compound	symmetry	case	functional	remark	calculated VBM–CBM gap [eV]	measured
lead(II) bromide	#166	initially R-3m, polymorph 1	AM05	-	2.48	PbBr2 (Pnma): optical gap = 3.97 eV (8 K, polarized reflectance)
2H-tungsten diselenide	-	-	r2SCAN meta-GGA	-	0.98	band gap = 1.21 eV (indirect, bulk)
GaB5N4P2	#38	1.5 GPa	PBE+D3(BJ)	-	0.81	-
C40 NbSi2	P6222	-	DFT (PBE)	-	0.00	band gap = 0 eV (a metal, no gap)
WAl2	Fm-3m	on the lattice of TaAl2	PW91	-	0.00	-
GeSb2Se2Te2	R3m	-	HSE06 hybrid DFT	doubtful: the k-points may have missed a band edge, or a crossing of bands	0.40	-
silver indium telluride	#123	-	HSEsol	-	0.00	AgInTe2 (I-42d): band gap = 0.99 eV (300 K, indirect, absorption)
Pt4TiSi3	#6	-1.6% biaxial strain parallel to (010)	DFT (PBEsol)	-	0.00	-
ZrTi3N4Cl4	#35	-	HSE03	-	1.61	-
TaNbN2	Pmm2	Pmm2 order with 50% unlike pairs	r2SCAN meta-GGA	-	0.00	-
tantala	#8	+1.6% axial strain in the [001] direction	HSE06@PBE	-	4.87	unstrained Ta2O5 (Amm2): band gap = 4.0 eV (powder, diffuse reflectance)
antimony(III) oxide	#43	-	PBE+D3(BJ)	-	2.83	Sb2O3 (phase not stated): band gap = 4.2 eV